Formula & Space group & Case & Functional & Result & lab value \\
\hline
MnN & P-62m & - & PBEsol & formation energy -0.2 eV per atom & - \\
4H-ZnS & P63mc & +1% uniaxial strain along [11-20] & PET-MAD-S 1.6 (machine-learned potential) & V/N 20 A^3/atom & unstrained ZnS (4-layer polytype, P63mc): volume = 19.81 Å³/atom (diffraction) \\
In5GaSe3S3 & P3m1 & +1.5% biaxial strain in the (0001) plane & HSE06+D3(BJ) & V/N 26 A^3/atom & - \\
Pb3CdSe3Te & R3m & - & r2SCAN+rVV10 & formation energy -0.6 eV per atom & - \\
Lu2O2Se & P-3m1 & - & PBEsol & ⟨ε_∞⟩ 5.861; polarization-averaged long-wavelength refractive index 2.421; Δn (n_e − n_o) -0.024 & - \\
Mg3BN3 & P4/mmm & - & rSCAN & electron band mass 0.30 m_0 & - \\
CrNb2CN2 & Immm & -1.5% biaxial strain in the (010) plane & r2SCAN & maximum first-shell bond length around niobium 2.267 Å; strain component in the direction normal to (010) 0.708 % & - \\
La2CoNiO6 & R-3 & - & HSE06 & formation energy -2.4 eV per atom & - \\